First-principles data

Within HSE06, CaMgZnAl (F-43m) is found to have a DOS within ~0.2 eV of E_F of 0.279 states/eV per atom, an average Fermi velocity of 10.18 10⁵ m/s, a VRH shear modulus G of 27.42 GPa, an isotropic Young's modulus in the Voigt–Reuss–Hill (VRH) scheme of 67.87 GPa, an elastic modulus C11 of 61.88 GPa and an elastic modulus C12 of 33.78 GPa.
Within revTPSS, Mg3Al (Fm-3m) is found to have a DOS within ~0.2 eV of E_F of 0.388 states/eV per atom and an average Fermi velocity of 11.32 10⁵ m/s.
Within AM05, V2Co3 (I4/mmm) is found to have a DOS within ~0.2 eV of E_F of 0.975 states/eV per atom, a spin polarisation near the Fermi level of -18.17 % and a largest single-site spin moment (m_max) of 1.107 Bohr magnetons.
Sr2PtPd (Fm-3m) (using the Ca2PtPd cell parameters) was studied in TPSS, where its DOS within ~0.2 eV of E_F equals 0.139 states/eV per atom.
BaPtZn (P-6m2) was studied in HSE06, where its DOS within ~0.2 eV of E_F equals 0.308 states/eV per atom and its average Fermi velocity equals 6.650 10⁵ m/s.
Sr3CuAg2As3 (R32) was studied in v2-sregTM, where its DOS within ~0.2 eV of E_F equals 0.191 states/eV per atom.
Within BEEF-vdW, RhCu (R-3m) (using the PtCu cell parameters) (remark: doubtful: the cells may be in different spin or electronic states, so their differences needn't come from the stated change) is found to have a DOS within ~0.2 eV of E_F of 1.373 states/eV per atom, an average Fermi velocity of 3.309 10⁵ m/s, a Drude ħω_p (rms average over x, y and z) of 6.307 eV, a bare in-plane plasma frequency ω_p,ab of 6.799 eV, a Drude ħω_p (c-axis component) of 5.183 eV and a ρ × λ (directional average) of 5.791 10⁻¹⁶ Ω m².
Ni2CuPb (I4/mmm) was studied in HSE06, where its DOS within ~0.2 eV of E_F equals 0.457 states/eV per atom and its average Fermi velocity equals 6.536 10⁵ m/s.
Within r2SCAN+rVV10, HfTaS3Se (P3m1) is found to have a DOS within ~0.2 eV of E_F of 0.361 states/eV per atom.
NiSi2 (Fm-3m) (+3% uniaxial strain along [110], other dimensions held) was studied in r2SCAN, where its DOS within ~0.2 eV of E_F equals 0.279 states/eV per atom, its average Fermi velocity equals 6.645 10⁵ m/s, its Drude ħω_p (rms average over x, y and z) equals 5.450 eV, its ρ × λ (directional average) equals 13.51 10⁻¹⁶ Ω m², its E(ε) − E(0) equals 8.527 meV/atom and its σ_uniaxial (tensile > 0) equals 7.003 GPa. In experiments on unstrained NiSi2 (Fm-3m), the plasma energy is 4.6 eV (Drude fit to optical constants).
Y2AuCu3 (P4mm) was studied in HSE03+SOC, where its DOS within ~0.2 eV of E_F equals 0.284 states/eV per atom.
VAu4 (I4/mmm) (+1.5% biaxial strain in the (001) plane) was studied in LDA, where its DOS within ~0.2 eV of E_F equals 0.626 states/eV per atom, its E(ε) − E(0) equals 2.863 meV/atom and its mean in-plane stress σ_∥ (positive = tensile) equals 2.196 GPa.
Within HSE06, MoAl (P6_3/mmc) (using the TaAl cell parameters) is found to have a DOS within ~0.2 eV of E_F of 0.480 states/eV per atom and an average Fermi velocity of 7.837 10⁵ m/s.
PtTe2 (I4/mmm) was studied in rev-vdW-DF2, where its DOS within ~0.2 eV of E_F equals 0.648 states/eV per atom.
VRu2Zn (P4/mmm) was studied in HSE03, where its DOS within ~0.2 eV of E_F equals 0.525 states/eV per atom and its average Fermi velocity equals 4.327 10⁵ m/s.
Within OFR2, Ca2YS3 (P-3m1) is found to have a DOS within ~0.2 eV of E_F of 0.228 states/eV per atom.
CoTe (P6_3/mmc) was studied in optB86b-vdW, where its DOS within ~0.2 eV of E_F equals 0.854 states/eV per atom and its average Fermi velocity equals 3.539 10⁵ m/s.
Within PBEsol, NbW3MoC5 (P3m1) is found to have a DOS within ~0.2 eV of E_F of 0.274 states/eV per atom, a VRH shear modulus G of 237.8 GPa, an isotropic Young's modulus in the Voigt–Reuss–Hill (VRH) scheme of 588.4 GPa, an elastic modulus C11 of 638.3 GPa, an elastic modulus C12 of 245.9 GPa and an elastic modulus C13 of 175.8 GPa.
NiCu2 (I4/mmm) (-2.4% uniaxial strain along [110], other dimensions held) was studied in PBEsol, where its DOS within ~0.2 eV of E_F equals 0.640 states/eV per atom, its average Fermi velocity equals 4.621 10⁵ m/s, its E(ε) − E(0) equals 4.720 meV/atom and its σ_uniaxial (tensile > 0) equals -6.021 GPa.
TiRh2Ge2 (I4/mmm) ((001) plane strained biaxially by +3%, remaining dimensions unchanged) was studied in r2SCAN+rVV10, where its DOS within ~0.2 eV of E_F equals 0.651 states/eV per atom.
Within r2SCAN, YCuMnGe2 (I-4m2) (+0.75% uniaxial strain along [110]) is found to have a DOS within ~0.2 eV of E_F of 0.398 states/eV per atom, a spin polarisation near the Fermi level of -36.45 %, a largest single-site spin moment (m_max) of 3.655 Bohr magnetons, an E(ε) − E(0) of 0.378 meV/atom and a σ_uniaxial (tensile > 0) of 0.967 GPa.
WAl (P4/mmm) (using the TiAl cell parameters) was studied in PBEsol, where its DOS within ~0.2 eV of E_F equals 0.801 states/eV per atom and its average Fermi velocity equals 5.765 10⁵ m/s.
Within r2SCAN+SOC, TiTaCo2Si2 (Amm2) (biaxial ε_∥ = -3.6%, (010) plane) is found to have a DOS within ~0.2 eV of E_F of 0.762 states/eV per atom, an E(ε) − E(0) of 13.24 meV/atom and a mean in-plane stress σ_∥ (positive = tensile) of -3.401 GPa.
Within rMS-RPBEl, Mg4PdAl (I422) is found to have a DOS within ~0.2 eV of E_F of 0.324 states/eV per atom.
Rh2MnAl (P4/mmm) was studied in PBEsol+SOC, where its DOS within ~0.2 eV of E_F equals 0.495 states/eV per atom, its largest single-site spin moment (m_max) equals 3.402 Bohr magnetons and its highest atom-resolved orbital moment m_L in absolute value equals 0.031 Bohr magnetons.
LaIr2GeSi (I4mm) was studied in HSE06, where its DOS within ~0.2 eV of E_F equals 0.246 states/eV per atom.
β-Sn (I41/amd) (+0.8% biaxial strain in the (100) plane) was studied in HSE06, where its DOS within ~0.2 eV of E_F equals 0.415 states/eV per atom, its average Fermi velocity equals 14.25 10⁵ m/s, its E(ε) − E(0) equals 0.936 meV/atom and its mean in-plane stress σ_∥ (positive = tensile) equals 0.393 GPa.
Within HSEsol, Hf5BN4 (I4/m) (at 6 GPa) is found to have a DOS within ~0.2 eV of E_F of 0.206 states/eV per atom.
Within PBEsol, Ni2Cd3 (P-3m1) (using the Pd2Cd3 cell parameters) is found to have a DOS within ~0.2 eV of E_F of 0.639 states/eV per atom.
YScAl6 (P-6m2) was studied in HSE06, where its DOS within ~0.2 eV of E_F equals 0.291 states/eV per atom.
ZrIr5P (P4/mmm) was studied in vdW-DF3-opt2, where its DOS within ~0.2 eV of E_F equals 0.489 states/eV per atom.
Within r2SCAN+rVV10, TiIr4Pt (F-43m) is found to have a DOS within ~0.2 eV of E_F of 1.243 states/eV per atom.